Simulation summary

Calculations on MgMnCu4Zn2 (space group P4/mmm) with vdW-DF2 yield a volume of 14.7 Å³ per atom.
Calculations on InGa3N2As2 (space group P3m1) with AM05 yield a volume of 18.2 Å³ per atom.
With PBEsol, we obtain for Zr2CoGe (space group P21/m) a volume of 17.3 Å³ per atom.
With PET-OMAD-S (machine-learned potential), we obtain for La2InO2 (space group I4/mmm) (-1.6% biaxial strain in the (001) plane) a volume of 22.8 Å³ per atom.
With PBEsol, we obtain for layered perovskite Sr2RuO4 (space group I4/mmm) a volume of 13.3 Å³ per atom. In the lab, it shows a volume of 13.56 Å³/atom (diffraction).
Calculations on C6H3F3 (space group C2/c) (3 GPa) with rVV10 yield a volume of 9.2 Å³ per atom. Measurements on C6H3F3 (C2/c) at ambient pressure find a volume of 11.65 Å³/atom (233 K, diffraction).
With vdW-DF2, we obtain for Zn2LaSi2 (space group P4/mmm) a volume of 20.4 Å³ per atom.
Calculations on TiWAl10 (space group P312) (+0.5% biaxial strain parallel to (0001)) with EAM (force field) yield a volume of 17.1 Å³ per atom.
With r2SCAN, we obtain for Pt3O4 (space group Pm-3n) (uniaxial strain ∥ [001]: -0.5%) a volume of 12.6 Å³ per atom.
Calculations on TaPt2S2Se4 (space group P3m1) with r²SCAN+D3(BJ) yield a volume of 21.2 Å³ per atom.
Calculations on Ta8Co3NiAl12 (space group R-3m) (at 7.5 GPa) with PET-OMat-S (machine-learned potential) yield a volume of 14.1 Å³ per atom.
With SevenNet-0 (machine-learned potential), we obtain for rock-salt YSe (space group Fm-3m) (at 4.5 GPa) a volume of 23.0 Å³ per atom. Experimentally, YSe (Fm-3m) at ambient pressure has a volume of 23.76 Å³/atom (diffraction).
Calculations on In2AlSb2As (space group P3m1) with PBEsol yield a volume of 30.7 Å³ per atom.
Calculations on ordered Mg0.5Zn0.5O (space group Pmmn) with rigid-ion Morse (force field) yield a volume of 9.3 Å³ per atom.
Calculations on UFeGa5 (space group P4/mmm) with PBEsol yield a volume of 16.6 Å³ per atom.
With r2SCAN, we obtain for Np (space group P4/nmm) (+1% biaxial strain parallel to (001)) a volume of 18.4 Å³ per atom. Measurements on unstrained Np (Pnma) find a volume of 19.22 Å³/atom (diffraction).